Calculated properties

With optPBE-vdW, we obtain for a neutral Ge interstitial in Cu2Ge3Sr3 (Cmcm, no. 63) (32-atom supercell) a density of states within about 0.4 eV of the Fermi energy of 0.497 states/eV per atom.
Calculations on a two-dimensional crystal of AgAuCl4 (silver tetrachloroaurate) (C2/c, no. 15) (2 layers thick) with HSE06+D3 yield an EA of 5.6 eV.
With HSE, we obtain for the (111) surface of Ti6Sn2O (Fm-3m) (4.8 Å film) a WF of 4.6 eV.
Calculations on a neutral vacancy on the Se sublattice in PdSeTe (P21/m, no. 11) (48-atom supercell) with r²SCAN yield a density of states within about 0.4 eV of the Fermi energy of 0.423 states/eV per atom.
With r²SCAN, we obtain for a (101) slab of Al4Ge2La2Ni (I4/mmm, no. 139) (film 8.3 angstroms in thickness) a WF of 3.4 eV.
With TASK, we obtain for a substitutional Na impurity at the Mg site in pyrite-type magnesium peroxide (1/16 substitution) a net spin magnetic moment per cell of 0.997 μB and a max. atomic spin moment ms of 0.067 μB.
With GGA-PBEsol, we obtain for a (11-20) slab of Al2Ge2Tb (P-3m1, no. 164) (film 8.4 angstroms in thickness) a specific surface energy of 1.1 J/m^2.
Calculations on a (100) slab of MoW (P4/nmm, no. 129) (film 6.7 angstroms in thickness) with r²SCAN yield a specific surface energy of 3.3 J/m^2.
Calculations on a substitutional Zn impurity at the Al site (site 3 of 3) in Al3As6BGa2 (Cm, no. 8) (1/18 substitution) with GGA-PBEsol yield a substitution energy E_sub of 0.9 eV.
With HSE, we obtain for a (110) slab of Br2Cl2CuRb2 (Cmce, no. 64) (film 9.8 angstroms in thickness) (remark: doubtful) a computed electronic band gap of 1.6 eV. Measurements on bulk Br2Cl2CuRb2 (Cmce) find an optical gap of 1.88 eV (powder, called the band gap by the source).
With LDA, we obtain for Mn substituting for Al in wurtzite AlN (P63mc) (1 in 36) a net spin magnetic moment per cell of 4 μB and a max. atomic spin moment ms of 3.662 μB.
With GGA-PBEsol, we obtain for a (001) film of Ti5O2 (about 8 Å thick, with Hf for the outermost Ti) an average distance from each atom to its closest neighbor of 2.032 Å, a geometric thickness (center to center of the outermost atoms) of 7.037 Å and a minimum distance d_min from a substitution site to any atom in the rest of the slab of 2.157 Å.
With GGA-PBEsol, we obtain for a (10-11)-oriented film of Al (aluminum) (thickness ≈ 11 Å, In substituted for the outermost Al) a WF of 4.0 eV.
Calculations on Ag2HgO4 (I41/a, no. 88) with LDA (remark: doubtful: it includes the strain energy of another functional's geometry) yield a formation energy of -0.4 eV atom⁻¹.
Calculations on a substitutional Hg impurity at the Cu site in Cu2Se3SiTeZn (Cm, no. 8) (1/8 substitution) with HSE yield a computed maximum gap around the Fermi energy of 1.047 eV and a computed energy gap between occupied and unoccupied states of 0.000 eV.
With r²SCAN, we obtain for the (10-10) surface of Yb3AuIn3Ge2 (P-62m) (12.6 Å film) a computed electronic band gap of 0.0 eV. In experiments on bulk Yb3AuIn3Ge2 (P-62m), the band gap is 0 eV (metallic, no gap).
Calculations on a neutral H interstitial defect in CdCsN3O6 (R3, no. 146) (33-atom supercell) with HSE yield a largest displacement magnitude among host-lattice atoms of 0.219 Å.
With HSE, we obtain for Ir substituting for Co (next to 12 Co) in Co7Ni (Fm-3m) (14.3% Ir) a density of states within about 0.4 eV of the Fermi energy of 0.323 states/eV per atom, a spin polarization near the Fermi level of -54.43 %, a net spin magnetic moment per cell of 14.44 μB and a max. atomic spin moment ms of 2.203 μB.
Calculations on Pd16Al15Ir (R3) with r²SCAN+SOC yield a density of states within about 0.4 eV of the Fermi energy of 0.352 states/eV per atom.
With r²SCAN, we obtain for C6NbSc3Ta2 (C2/m, no. 12) a separation of the closest pair of atoms of 2.221 Å.
With r²SCAN, we obtain for a substitutional Cl impurity at the S site (4-fold site) in AsNaS2 (Cc, no. 9) (1/16 substitution) a cell parameter a of 12.56 Å, a lattice parameter b of 5.838 Å, a c of 5.655 Å and a relative change in volume per atom of 1.183 %.
Calculations on a substitutional Cd impurity at the Zn site (site 2 of 2) in MgO3Zn2 (P21/m, no. 11) (1/8 substitution) with r²SCAN yield a cell parameter a of 5.253 Å, a lattice parameter b of 3.038 Å, a c of 7.450 Å, an average bond length at the dopant site (6 nearest neighbors) of 2.257 Å and a relative change in volume per atom of 3.180 %.
With r²SCAN+SOC, we obtain for the (001) surface of Ti2Nb2C3 (C2/m) (5.3 Å film) (remark: doubtful: it includes the strain energy of another functional's geometry) a specific surface energy of 2.6 J/m^2.
Calculations on a substitutional S impurity at the As site (site 1 of 3) in Al5As3Ga3Sb5 (Cm, no. 8) (1/9 substitution) with r²SCAN yield a cell parameter a of 7.354 Å, a lattice parameter b of 4.240 Å and a c of 27.64 Å.